1. InNiVBr6 in P312: HSE06 (remark: not the ground state) magnetic moment per atom 0.4 μ_B/atom
2. LaOsSi3 in Fmm2: LDA calculated E_gap 0.0 eV
3. Ge2BiSbSe6 in R3: HSE06+D3(BJ) cell volume per atom 26 Å³ per atom
4. BaPbBO3Br in P3, -1.2% biaxial strain in the (0001) plane: r2SCAN E_strained − E_unstrained 1.692 meV atom⁻¹, mean in-plane stress (negative in compression) -0.976 GPa
5. Y3Sc2GaN6 in P4/mmm: r2SCAN+SOC cell volume per atom 13 Å³ per atom
6. Sc2HfCu2 in P-3m1: r2SCAN (remark: doubtful: two programs disagree under PBEsol) direction-averaged ρλ 24.08 10⁻¹⁶ Ω m², basal-plane resistivity scaling figure of merit (ρ_0λ) 23.52 10⁻¹⁶ Ω m²
7. Sc2Co5IrB4 in Cmmm: PET-OMat-S (machine-learned potential) Debye temperature (elastic) 566.8 K
8. Pb4Se2STe in Cmmm: r2SCAN (remark: without LO-TO splitting) highest optical phonon frequency at Γ 166 cm⁻¹
9. In2SbP in P-4m2: PET-MAD-S 1.6+D3(BJ) (machine-learned potential) E_f -0.2 eV per atom
10. Zn2Ga2Sn in P-3m1: PBEsol ρλ along the c-axis 6.094 10⁻¹⁶ Ω m²
11. Y6LuScO2 in Fm-3m: PBEsol density of states N(E) averaged over approximately E_F ± 0.2 eV 1.118 states/eV per atom
12. HfSiCSn in P3m1: PBEsol frequency of the lowest Γ-point optical mode (negative values denote imaginary frequencies) 33.75 cm⁻¹
13. Cs2LiBiCl6 in Fm-3m: r2SCAN cell volume per atom 30 Å³ per atom
14. SrPbMo2O8 in I-4: vdW-DF-cx (remark: doubtful: it includes the strain energy of another functional's geometry) E_f -2.4 eV per atom
15. TiO3 in P6322, using the IrO3 cell parameters: PBEsol+SOC (remark: doubtful: the run may have ended in a false, metastable or unconverged electronic or spin state) density of states N(E) averaged over approximately E_F ± 0.2 eV 1.584 states/eV per atom, highest spin moment of any atom 0.000 μ_B
16. AlBPSb in P3m1, under biaxial strain of +2% in the (0001) plane: r2SCAN strain perpendicular to the (0001) plane -0.517 %
17. PtTe2 in P-3m1, -0.5% uniaxial strain along [11-20]: PBEsol frequency of the lowest Γ-point optical mode (negative values denote imaginary frequencies) 104.9 cm⁻¹
18. CsAuSe in Cmcm: HSE06 cell parameter a 7.312 Å, b 8.769 Å, unit-cell parameter c 7.183 Å, crystal density 5.896 g/cm³, mean nearest-neighbour distance 2.849 Å [expt.: a = 7.165, b = 8.625, c = 6.862 Å (diffraction, on the paper's own axes)]
19. Mo2RuNi in Cmmm: r2SCAN room-temperature resistivity 13 uOhm cm
20. vacancy-ordered double perovskite cesium hexabromohafnate, initially in the Fm-3m phase: mTASK calculated minimum direct energy gap 4.752 eV
21. KNaSbH in P3m1: r2SCAN frequency of the lowest Γ-point optical mode (negative values denote imaginary frequencies) 54.89 cm⁻¹, relative permittivity ε_r (electronic contribution, averaged over directions) 5.078, mean long-wavelength refractive index 2.253
22. TaTi4CN4 in P3m1: r2SCAN density of states N(E) averaged over approximately E_F ± 0.2 eV 0.332 states/eV per atom, spin polarization around the Fermi energy 30.72 %, highest spin moment of any atom 0.591 μ_B
23. BiTeF in P3m1, under uniaxial strain of -0.8% in the [11-20] direction: HSE06+D3 calculated E_gap 1.8 eV
24. La2InCuSi2 in P-6m2: PBEsol frequency of the lowest Γ-point optical mode (negative values denote imaginary frequencies) -95.82 cm⁻¹
25. Sc3SnO in Pm-3m: RPA@r2SCAN E_f -1.6 eV per atom
26. NbPdGa in P-6m2: HSE06 calculated E_gap 0.0 eV
27. Ta2TiCN2 in Ama2: r2SCAN+rVV10 density of states N(E) averaged over approximately E_F ± 0.4 eV 0.378 states/eV per atom
28. BeHg4STe4 in Imm2: r2SCAN (remark: without LO-TO splitting) highest optical phonon frequency at Γ 411 cm⁻¹
29. barium dioxide (BaO2) in C2/m: HSE06+BSE E_b (lowest direct exciton) 1.056 eV, refractive index at λ = 589 nm from the Bethe–Salpeter equation 1.912 [expt.: BaO2 (I4/mmm): refractive index 1.85 (at 589 nm, greatest principal value)]
30. WPt2Cu in P4/mmm: LDA cell volume per atom 14 Å³ per atom
31. MnCoPtNi in Pmmm, under biaxial strain of -1.5% in the (001) plane: r2SCAN+SOC magnetic moment per atom 1.7 μ_B/atom
32. PbSiS4 in I-4: PET-OMat-S (machine-learned potential) frequency of the lowest Γ-point optical mode (negative values denote imaginary frequencies) 71.91 cm⁻¹, orientation-averaged phonon thermal conductivity at room temperature 2.804 W/mK, phonon thermal conductivity κ_ph in the plane normal to c at room temperature 2.785 W/mK, c-axis lattice thermal conductivity at room temperature 2.841 W/mK, isotropic average of the lattice thermal conductivity tensor at room temperature in the absence of isotopic disorder 2.812 W/mK